Computed values

orthorhombic Mn2B (Fddd), (112) surface; r2SCAN; E_vac − EF 4.18 eV
rhombohedral FeCuO3 (R-3); HSEsol; calculated direct band gap 1.84 eV; density ρ 5.90 g cm⁻³; decomposition energy (negative if stable) 133 meV per atom
triclinic Al2BaGeS6 (P1); HSE06; calculated direct band gap 4.05 eV; density ρ 3.20 g cm⁻³; decomposition energy (negative if stable) 23 meV per atom
trigonal Zn2SrP2 (P-3m1); DD-r²SCANH with spin-orbit coupling; calculated band-gap energy 1.57 eV; vs experiment: optical gap = 1.7 eV (an indirect gap, at an unstated temperature, from a diffuse-reflectance Tauc plot, on a powder)
MgCd2O3 (Imm2); HSE06; calculated band-gap energy 1.93 eV
orthorhombic MoBiO4 (Pna21); r2SCAN; calculated band-gap energy 0.00 eV
hexagonal Al3FeY3Si2 (P-62m); PBEsol; enthalpy of formation -0.69 eV/atom
cubic CdPdSb (F-43m); r2SCAN; net magnetic moment μ 0.00 μB per atom
tetragonal Mn2Rb3F7 (I4/mmm); G₀W₀@HSE06; smallest direct QP gap between same-spin bands from one-shot GW on HSE06 7.54 eV; CBM spin splitting ΔE_CBM (G₀W₀/HSE06) 0.00 eV; G₀W₀(HSE06) fundamental gap 7.53 eV; valence band edge spin splitting (HSE06+G0W0) 0.00 eV
Gd2CoAl4Sn2 (I4/mmm); r2SCAN; calculated band-gap energy 0.00 eV
cubic RhScSe (F-43m); r2SCAN; net magnetic moment μ 0.00 μB per atom
Ba2TiOF6 (Cc); r2SCAN; enthalpy of formation -3.94 eV/atom
tetragonal Ba4OF6 (P42/nmc); r2SCAN; mean atomic volume 21.5 Å^3/atom
GaMo2C MAX phase; LDA; enthalpy of formation -0.19 eV/atom
cubic SnRu (P213); r2SCAN; mean atomic volume 17.1 Å^3/atom
Zr2S (Pnnm); PBEsol; density ρ 6.59 g cm⁻³; decomposition energy (negative if stable) -28 meV per atom; DOS at the Fermi level 0.62 per eV per atom